Q: What does DFT (r2SCAN) give for CaB3O5F (P2_1)?
A: The formation enthalpy is -2.86 eV atom⁻¹.

Q: What does hybrid DFT (HSE06) give for ThHfN2F2 (P2_1)?
A: The formation enthalpy is -2.83 eV atom⁻¹.

Q: What does DFT (r2SCAN) give for Hf3AsSe3 (P6_3/m)?
A: The formation enthalpy is -1.34 eV atom⁻¹.

Q: What does hybrid DFT (HSE06) give for alpha-sodium azide?
A: The formation enthalpy is -0.01 eV atom⁻¹.
Experiment gives NaN3 (R-3m) a formation enthalpy of 21.7 kJ/mol (298.15 K).

Task: estimate the DFT (r2SCAN) result for Li4CaN3H3 (Imm2).
Answer: formation enthalpy -0.64 eV atom⁻¹

Q: What does DFT (r2SCAN) give for epsilon-hafnium dihydride (I4/mmm)?
A: The formation enthalpy is -0.53 eV atom⁻¹.
Experimentally, HfH2 (I4/mmm) has a formation enthalpy of -142 kJ/mol (H2 reaction calorimetry at 334 K).

Task: estimate the r2SCAN+rVV10 result for Cs2Pb2Sn2O7 (P-3m1).
Answer: formation enthalpy -1.61 eV atom⁻¹

Task: estimate the r2SCAN+rVV10 result for Tl2Bi2SnO6 (P-3).
Answer: formation enthalpy -1.28 eV atom⁻¹